Simulation summary

SrV$_3$O$_8$ (#12) was studied in r2SCAN+U (remark: the magnetic order is undecided), where its largest atomic moment equals 0.77 μB, its magnetisation equals 0.07 T and its lead of parallel spins over the best other order equals 0.0 meV per magnetic atom.

Within r2SCAN meta-GGA, Re2Co21B6 (Fm-3m) is found to have a largest atomic moment of 2.11 μB, a magnetisation of 0.99 T, a size of the spin polarisation at Fermi level of 56 % and a lead of parallel spins over the best other order of 19 meV per magnetic atom.

LaGd15Cu16O48 (R32) was studied in r2SCAN+U (remark: the magnetic order is undecided), where its largest atomic moment equals 6.86 μB and its magnetisation equals 0.09 T.

Within r2SCAN meta-GGA, VCrIr2 (P4/mmm) is found to have a largest atomic moment of 2.55 μB, a magnetisation of 0.00 T, a size of the spin polarisation at Fermi level of 0.00 % and a lead of parallel spins over the best other order of -56 meV per magnetic atom.

YMnB (#129) was studied in r2SCAN+rVV10, where its largest atomic moment equals 2.09 μB, its magnetisation equals 0.48 T, its size of the spin polarisation at Fermi level equals 10 % and its lead of parallel spins over the best other order equals 4 meV per magnetic atom.

ScMoO2 (C2/c) was studied in r2SCAN+U, where its largest atomic moment equals 2.13 μB, its magnetisation equals 0.00 T and its lead of parallel spins over the best other order equals -567 meV per magnetic atom.

Within r2SCAN meta-GGA, DyUN$_2$ (#166) (remark: 4f moments left out) is found to have a largest atomic moment of 1.73 μB, a magnetisation of 0.00 T, a size of the spin polarisation at Fermi level of 0.00 % and a lead of parallel spins over the best other order of -23 meV per magnetic atom.

Sr7MgMn4Sb4O24 (P1) was studied in r2SCAN meta-GGA, where its largest atomic moment equals 3.26 μB, its magnetisation equals 0.38 T and its lead of parallel spins over the best other order equals 4 meV per magnetic atom.

double perovskite NiMnIn$_2$O$_6$ was studied in r2SCAN+U, where its largest atomic moment equals 2.74 μB, its magnetisation equals 0.56 T and its lead of parallel spins over the best other order equals 9 meV per magnetic atom. In the lab, it shows an ordered moment of 3 μB (for Mn, 1.5 K, neutron powder diffraction).

ScCrO3 (R3c) was studied in r2SCAN meta-GGA, where its largest atomic moment equals 2.34 μB, its magnetisation equals 0.00 T and its lead of parallel spins over the best other order equals -11 meV per magnetic atom. Experiment gives ScCrO3 (Pnma) an ordered moment of 2.7 μB (for Cr, 1.5 K, neutron powder diffraction).

Within r2SCAN meta-GGA, Ta$_2$Fe$_3$Ge (#194) is found to have a largest atomic moment of 2.27 μB, a magnetisation of 0.00 T, a size of the spin polarisation at Fermi level of 0.00 % and a lead of parallel spins over the best other order of -17 meV per magnetic atom.

PuTe3 (Cmcm) was studied in r2SCAN+rVV10 (remark: the magnetic order is undecided), where its largest atomic moment equals 4.93 μB, its magnetisation equals 0.46 T, its size of the spin polarisation at Fermi level equals 54 % and its lead of parallel spins over the best other order equals 1 meV per magnetic atom.

Within r2SCAN meta-GGA, Mn7InN2 (Fm-3m) (remark: the magnetic order is undecided) is found to have a largest atomic moment of 3.88 μB, a magnetisation of 0.00 T, a size of the spin polarisation at Fermi level of 0.00 % and a lead of parallel spins over the best other order of -76 meV per magnetic atom.

Ni2PdSe2 (I4/mmm) was studied in r2SCAN meta-GGA (remark: the magnetic order is undecided), where its largest atomic moment equals 0.38 μB, its magnetisation equals 0.00 T, its size of the spin polarisation at Fermi level equals 0.00 % and its lead of parallel spins over the best other order equals -2 meV per magnetic atom.

Within r2SCAN+U, MnZrO3 (R-3) is found to have a largest atomic moment of 4.23 μB, a magnetisation of 0.00 T and a lead of parallel spins over the best other order of -11 meV per magnetic atom.

Within r2SCAN meta-GGA, TmCoGe (#62) (remark: 4f moments left out) is found to have a largest atomic moment of 1.17 μB, a magnetisation of 0.00 T, a size of the spin polarisation at Fermi level of 0.00 % and a lead of parallel spins over the best other order of -63 meV per magnetic atom.

Within r2SCAN meta-GGA, Ti$_5$Te$_8$ (#12) is found to have a largest atomic moment of 0.70 μB, a magnetisation of 0.00 T, a size of the spin polarisation at Fermi level of 0.00 % and a lead of parallel spins over the best other order of -6 meV per magnetic atom.

FeVTe$_2$ (#53) was studied in r2SCAN+rVV10 (remark: the magnetic order is undecided), where its largest atomic moment equals 2.89 μB, its magnetisation equals 0.00 T and its size of the spin polarisation at Fermi level equals 0.00 %.

Within r2SCAN meta-GGA, scheelite-type lithium gadolinium double molybdate (#82) (remark: the magnetic order is undecided) is found to have a largest atomic moment of 6.89 μB, a magnetisation of 0.55 T and a lead of parallel spins over the best other order of 0.0 meV per magnetic atom.

LaBi3Fe4O12 (Pm) was studied in r2SCAN+U, where its largest atomic moment equals 3.94 μB, its magnetisation equals 0.00 T and its lead of parallel spins over the best other order equals -207 meV per magnetic atom.

Within rev-vdW-DF2, (SF$_6$)$_7$(PF$_6$) (#229) (remark: the magnetic order is undecided) is found to have a largest atomic moment of 0.14 μB, a magnetisation of 0.01 T and a size of the spin polarisation at Fermi level of 81 %.

Sr3GdAl8 (R3m) was studied in r2SCAN+rVV10 (remark: the magnetic order is undecided), where its largest atomic moment equals 7.28 μB, its magnetisation equals 0.00 T, its size of the spin polarisation at Fermi level equals 0.00 % and its lead of parallel spins over the best other order equals -3 meV per magnetic atom.

Sr$_{16}$Cu$_7$FeO$_{28}$ (#1) was studied in r2SCAN+U (remark: the magnetic order is undecided), where its largest atomic moment equals 3.05 μB, its magnetisation equals 0.05 T and its lead of parallel spins over the best other order equals -114 meV per magnetic atom.

Within r2SCAN+U, Sr5Cr3O12F (P63) (remark: the magnetic order is undecided) is found to have a largest atomic moment of 0.77 μB, a magnetisation of 0.11 T and a lead of parallel spins over the best other order of 1 meV per magnetic atom.

K$_2$CoO$_2$ (#14) was studied in r2SCAN meta-GGA, where its largest atomic moment equals 2.13 μB, its magnetisation equals 0.00 T and its lead of parallel spins over the best other order equals -104 meV per magnetic atom.

Ge2VO6 (P42/mnm) was studied in r2SCAN+U, where its largest atomic moment equals 0.82 μB, its magnetisation equals 0.00 T and its lead of parallel spins over the best other order equals -7.5 meV per magnetic atom.

Dy$_6$Mn$_{23}$ (#225) was studied in r2SCAN meta-GGA (remark: 4f moments left out), where its largest atomic moment equals 3.83 μB, its magnetisation equals 0.79 T and its size of the spin polarisation at Fermi level equals 82 %. When it is measured, the saturation moment per atom is 1.78 μB.

Within r2SCANh, Li$_{16}$Tl$_{15}$Zn$_{16}$PtS$_{32}$ (#1) (remark: the magnetic order is undecided) is found to have a largest atomic moment of 0.50 μB and a magnetisation of 0.01 T.

Within r2SCAN meta-GGA, Gd$_8$TaNb$_7$O$_{32}$ (#5) (remark: the magnetic order is undecided) is found to have a largest atomic moment of 6.88 μB, a magnetisation of 0.00 T and a lead of parallel spins over the best other order of -1 meV per magnetic atom.

Sn$_{15}$MoTe$_{16}$ (#229) was studied in r2SCAN+rVV10, where its largest atomic moment equals 2.83 μB, its magnetisation equals 0.05 T, its size of the spin polarisation at Fermi level equals 84 % and its lead of parallel spins over the best other order equals 5 meV per magnetic atom.

Within r2SCAN meta-GGA, Ti15TcS32 (Cm) is found to have a largest atomic moment of 1.82 μB, a magnetisation of 0.00 T and a lead of parallel spins over the best other order of -6 meV per magnetic atom.

Within r2SCAN meta-GGA, BaMn$_2$Ge$_2$ (#139) is found to have a largest atomic moment of 3.93 μB, a magnetisation of 0.00 T, a size of the spin polarisation at Fermi level of 0.00 % and a lead of parallel spins over the best other order of -92 meV per magnetic atom. Experimentally, it has an ordered moment of 3.6 μB (for Mn, roughly, at 2 K, by neutron diffraction).